As measured, CoFe (Pm-3m) at ambient pressure has an ordered moment of 2.9 μB (for Fe). According to GGA-PBEsol, B2 CoFe (under 15 GPa) has a density of states within about 0.2 eV of the Fermi level of 0.765 states/eV per atom, a mean Fermi velocity of 3.681 10⁵ m/s and a largest spin moment on one atom of 2.666 μB.
At the AM05 level, alpha-zirconium monosilicide (+1.5% (010) biaxial strain) shows a density of states within about 0.2 eV of the Fermi level of 0.289 states/eV per atom.
Experimentally, SnO2 (rutile, P42/mnm) has a highest zone-centre phonon of 782 cm⁻¹ (single crystal, B2g). According to SevenNet-0 (machine-learned potential), alpha-PbO2-type tin dioxide (remark: without LO-TO splitting) has a highest zone-center phonon of 691 cm⁻¹.
At the r2SCAN meta-GGA level, rubidium tetrafluoroferrate(III) (space group P4/mmm, tetragonal) (+2% (001) biaxial strain) (remark: doubtful: the result may have an error that comes from the set-up or the analysis) shows a largest spin moment on one atom of 3.932 μB.
According to LAK, YScTaNbO8 (space group P2, monoclinic) (under uniaxial strain of -3.6% in the [001] direction) has a hole mass (harmonic mean over directions) of 1.899 m_e.
When unstrained HgSe (zincblende, F-43m) is measured, the bulk modulus is 50 GPa. According to GGA-PBE, mercury selenide (space group F-43m, cubic) (in the HgS lattice) has a bulk modulus of 79 GPa.
As measured, HfCo2 (Fd-3m) has a formation enthalpy of -118 kJ/mol, or -0.408 eV per atom (by direct synthesis calorimetry). At the r2SCAN meta-GGA level, the Hf-Co compound HfCo2 (space group Fd-3m, cubic) (remark: doubtful) shows a formation energy of -0.31 eV per atom.
At the PET-OMat-S (machine-learned potential) level, Mg2SnSiN4 (space group I-4, tetragonal) shows a volume of 12.5 Å³ per atom.